First-principles data

Compound, Space group, System, measured, Theory, Remark, Result
LN-type TiZnO₃, -, uniaxially strained by -4.5% along [0001], -, HSE06+BSE, -, binding energy E_bind of the lowest momentum-direct exciton 0.461 eV; EX (lowest bright state) 4.206 eV; refractive index n at 589 nm with electron-hole interaction 2.480
NiZnRuTa, Pmmm, -, -, BEEF-vdW, -, D(E) averaged from about 0.2 eV below to about 0.2 eV above EF 0.739 states/eV per atom; mean carrier speed at the Fermi energy 2.878 10⁵ m/s
Sn₂Ni, Fm3̄m, -, -, r2SCAN meta-GGA, -, D(E) averaged from about 0.2 eV below to about 0.2 eV above EF 0.361 states/eV per atom
PbZn₄GeO₈, F4̄3m, -, -, PET-MAD-S 1.6 (machine-learned potential), -, bulk modulus B0 163 GPa
Ca2AuGa, Fm-3m, -, -, GGA-PBEsol, -, lowest zone-center optical phonon frequency (negative if imaginary) 67.50 cm^-1; λep 0.433; electron mean free path λ (300 K) 7.484 nm
Ga₂In₂N₃As, Pmm2, -, -, DFT-LDA, -, D(E) averaged from about 0.2 eV below to about 0.2 eV above EF 0.114 states/eV per atom
Ca4NPTe, Cmcm, on the lattice of Ca4NAsTe, -, r2SCAN meta-GGA, without LO-TO splitting, top zone-centre optical mode 492 cm^-1
Mg₃NSb, Pm3̄m, P = 6 GPa, "Mg3NSb (Pm-3m): smallest direct gap 1.3 eV (film, 295 K, optical absorption onset)", PBEsol0, -, calculated bandgap energy 2.2 eV
zinc-blende MgTe, -, -, MgTe (P63mc): volume 33.00 Å³/atom (diffraction), optB88-vdW, -, average volume per atom 34 Å^3/atom
TiAuAgLi₂S₄, I222, -, -, SG4, -, hole effective mass (harmonic mean over directions) 0.700 m_0
MgCdZn2Te2S2, P2, -, -, HISS, -, calculated bandgap energy 2.2 eV
RuHf₂, P4/mmm, -, -, GAM, -, average volume per atom 19 Å^3/atom